DFT results

formula, symmetry, system, theory, remark, volume per atom [Å3/atom], expt.
famatinite-type Cu3AsSe4, -, under biaxial strain of +1.5% in the (110) plane, r2SCAN, -, 21.8, -
Sr2LuFeO6, Fm-3m, -, PBEsol, not the ground state, 12.5, -
Mg3La3RuPd2, P-62m, -, PBEsol, -, 22.7, -
Cu2CdSnSe4 (copper cadmium tin selenide), Pmm2, -, PET-MAD-S 1.6 (machine-learned potential), -, 24.7, Cu2CdSnSe4 (I-42m): volume 24.26 Å³/atom (diffraction)
YZr8, P6/mmm, -, r2SCAN, -, 24.0, -
PbGe9, I-4m2, under biaxial strain of -0.5% in the (100) plane, r2SCAN, -, 24.3, -
Ti3TaZn2C2, P3m1, -, r2SCAN, -, 13.8, -
HfTa2NbC3, R3m, -, r2SCAN, -, 12.8, -